formula  space group  system  lab value  theory  V/N [A^3/atom]
SnRbTeCl  Pmn2<sub>1</sub>, #31  -  -  HSE06 hybrid DFT  36.0
NiCoFe<sub>2</sub>  P4/mmm, #123  -  -  GGA-PBE  11.6
Pt3B2  R-3c  no spin  -  r2SCAN+rVV10  12.2
zircon VErO<sub>4</sub>  -  -  volume 13.17 Å³/atom (diffraction)  r2SCAN meta-GGA  12.9
Au<sub>2</sub>Sr  Imma, #74  -  volume 24.15 Å³/atom (diffraction)  GGA-PBE  25.5
PbCdF4  P4/mmm  -  -  r2SCAN meta-GGA  15.0
TlSe-type GaInTe<sub>2</sub>  -  -  -  r2SCAN+rVV10  29.8
RhThC<sub>2</sub>  Amm2, #38  -  -  r2SCAN meta-GGA  14.5
Al<sub>2</sub>YGe<sub>2</sub>  P-3m1, #164  -  volume 20.52 Å³/atom (diffraction)  r2SCAN meta-GGA  20.7
Mg2TiNi2  I4/mmm  -  -  r2SCAN meta-GGA  15.5
Chevrel-phase Mo<sub>6</sub>YSe<sub>8</sub>  -  -  -  r2SCAN meta-GGA  20.6
Pt<sub>2</sub>Ba<sub>2</sub>SiAs  P2<sub>1</sub>, #4  -  -  r2SCAN meta-GGA  25.3
CuRhAs<sub>4</sub>  P2/m, #10  -  -  r2SCAN+rVV10  17.6
BaRh  Pnma  -  -  r2SCAN meta-GGA  30.1
Ba3NiGa  P-6m2  -  -  r2SCAN+rVV10  40.4
TaTeF2  Immm  -  -  HSE06+D3  19.7